Calculated properties

Calculations on hexagonal ScRuP (P-62m) (+2% (0001) biaxial strain) with PW91 yield a density of states within about 0.2 eV of the Fermi energy of 0.354 states/eV per atom.
With DFT-PBEsol, we obtain for orthorhombic Mo5Cr2 (Fmmm) (+1% (001) biaxial strain) a density of states within about 0.2 eV of the Fermi energy of 0.752 states/eV per atom, an elastic strain energy of 3.553 meV/atom and a half-trace of the in-plane stress tensor (compression negative) of 4.078 GPa.
Calculations on hexagonal V6PbGe (P-6m2) with DFT-PBEsol yield a density of states within about 0.2 eV of the Fermi energy of 1.253 states/eV per atom.
With DFT-PBE, we obtain for beta-cobalt monoaluminide a density of states within about 0.2 eV of the Fermi energy of 0.447 states/eV per atom, a Fermi velocity averaged over the Fermi surface of 3.081 10⁵ m/s, a Drude plasma energy ħω_p averaged over directions of 3.949 eV and a ρ × λ (directional average) of 17.30 10⁻¹⁶ Ω m².
Calculations on ZrSi (P63/mmc) (-1.6% biaxial strain in the (0001) plane) with DFT (r2SCAN) (remark: doubtful: the k-mesh, or the interpolation on it, may be too coarse) yield a density of states within about 0.2 eV of the Fermi energy of 0.329 states/eV per atom and a Fermi velocity averaged over the Fermi surface of 4.627 10⁵ m/s.
Calculations on cubic V3Ge (Pm-3m) with DFT (LDA) yield a density of states within about 0.2 eV of the Fermi energy of 1.144 states/eV per atom.
Calculations on FeNiB (Fmmm) (-3% biaxial strain in the (010) plane) with DFT-PBE yield a density of states within about 0.2 eV of the Fermi energy of 0.808 states/eV per atom, a spin polarisation in the vicinity of the Fermi level of -10.91 %, a maximum local spin moment of 1.693 μ_B, an elastic strain energy of 24.11 meV/atom and a half-trace of the in-plane stress tensor (compression negative) of -14.23 GPa.
Calculations on PbSi7 (R3m) with DFT-PBE yield a density of states within about 0.2 eV of the Fermi energy of 0.133 states/eV per atom.
With DFT (r2SCAN), we obtain for monoclinic Si4CSn3 (Pm) a density of states within about 0.2 eV of the Fermi energy of 0.183 states/eV per atom.
With WC, we obtain for tetragonal Pt5InP (P4/mmm) (+1% (110) biaxial strain, out-of-plane dimension fixed) a density of states within about 0.2 eV of the Fermi energy of 0.208 states/eV per atom.
Calculations on TaMoSeSTe2 (P3m1) with rev-vdW-DF2 yield a density of states within about 0.2 eV of the Fermi energy of 0.585 states/eV per atom.
With DFT-PBEsol, we obtain for cubic HfN (hafnium(III) nitride) (Fm-3m) (in the TiN lattice) a density of states within about 0.2 eV of the Fermi energy of 0.243 states/eV per atom and a Fermi velocity averaged over the Fermi surface of 12.86 10⁵ m/s.
Calculations on tetragonal Sr2TiNbO6 (P4/mmm) (uniaxial strain ε = +2.4% along [110]) with optB88-vdW yield a density of states within about 0.2 eV of the Fermi energy of 0.201 states/eV per atom.
Calculations on orthorhombic TiMo2CrB4 (Amm2) (-2% (100) biaxial strain) with DFT-PBEsol yield a density of states within about 0.2 eV of the Fermi energy of 0.544 states/eV per atom.
Calculations on YFeCu (Imma) with DFT-PBE (remark: doubtful) yield a density of states within about 0.2 eV of the Fermi energy of 1.198 states/eV per atom.
With DFT-PBE, we obtain for TaVS5 (I4mm) a density of states within about 0.2 eV of the Fermi energy of 0.609 states/eV per atom.
With AM05, we obtain for monoclinic PtPd3Si4 (Pm) (+2.4% (010) biaxial strain) a density of states within about 0.2 eV of the Fermi energy of 0.280 states/eV per atom.
Calculations on orthorhombic WTiO4 (Cmmm) with DFT (r2SCAN) yield a density of states within about 0.2 eV of the Fermi energy of 0.592 states/eV per atom.
Calculations on tetragonal TiVCN (P4/mmm) with DFT (r2SCAN) yield a density of states within about 0.2 eV of the Fermi energy of 0.519 states/eV per atom and a Fermi velocity averaged over the Fermi surface of 4.864 10⁵ m/s.
Calculations on trigonal RuCo2Si6 (P-3m1) with DFT-PBE yield a density of states within about 0.2 eV of the Fermi energy of 0.335 states/eV per atom.
Calculations on hexagonal Ag2In (P6_3/mmc) (under 10 GPa pressure) with DFT-PBE yield a density of states within about 0.2 eV of the Fermi energy of 0.203 states/eV per atom.
With DFT-PBE, we obtain for cubic Laves phase ZrZn2 a density of states within about 0.2 eV of the Fermi energy of 1.231 states/eV per atom.
Calculations on orthorhombic BiVSe4 (Cmmm) (in the BiNbSe4 lattice) with PW91 yield a density of states within about 0.2 eV of the Fermi energy of 0.743 states/eV per atom.
With DFT (LDA), we obtain for AlBP2 (P-3m1) (at 1.5 GPa) a density of states within about 0.2 eV of the Fermi energy of 0.292 states/eV per atom.
Calculations on tetragonal GdCo2Ge2 (I4/mmm) with DFT-PBEsol yield a density of states within about 0.2 eV of the Fermi energy of 0.705 states/eV per atom and a maximum local spin moment of 6.793 μ_B.
Calculations on Co2FeAl (Fm-3m) with DFT-PBE (remark: doubtful) yield a density of states within about 0.2 eV of the Fermi energy of 0.271 states/eV per atom and a spin polarisation in the vicinity of the Fermi level of 53.43 %.
Experimentally, CsCoCl3 (P63/mmc) has an ordered moment of 3.11 μB (for Co, extrapolated to 0 K, by neutron diffraction, on a single crystal). With DFT-PBE, we obtain for hexagonal CsCoCl3 (cesium trichlorocobaltate(II)) (P6_3/mmc) (ferromagnetic) a density of states within about 0.2 eV of the Fermi energy of 0.774 states/eV per atom, a spin polarisation in the vicinity of the Fermi level of -99.96 % and a maximum local spin moment of 2.442 μ_B.
Calculations on tetragonal Pb2TiNbO6 (P4/mmm) with DFT (r2SCAN) yield a density of states within about 0.2 eV of the Fermi energy of 0.223 states/eV per atom.
Calculations on orthorhombic PdSi (palladium monosilicide) (Pmmn) (under 8 GPa pressure) with PW91 yield a density of states within about 0.2 eV of the Fermi energy of 0.245 states/eV per atom and a Fermi velocity averaged over the Fermi surface of 7.274 10⁵ m/s.
Calculations on rock-salt yttrium monotelluride (Fm-3m) with DFT-PBE yield a density of states within about 0.2 eV of the Fermi energy of 0.589 states/eV per atom, a Fermi velocity averaged over the Fermi surface of 7.798 10⁵ m/s, a Hill-averaged shear modulus G_H of 21.82 GPa, an E_VRH of 58.61 GPa, an elastic stiffness constant C11 of 155.3 GPa and an elastic stiffness constant C12 of 15.80 GPa.
With DFT-PBEsol, we obtain for RhPtCuAl3 (Pmmm) a density of states within about 0.2 eV of the Fermi energy of 0.360 states/eV per atom.
With PBE+D3(BJ), we obtain for trigonal BeGeBi2 (P3m1) a density of states within about 0.2 eV of the Fermi energy of 0.178 states/eV per atom and a Fermi velocity averaged over the Fermi surface of 5.102 10⁵ m/s.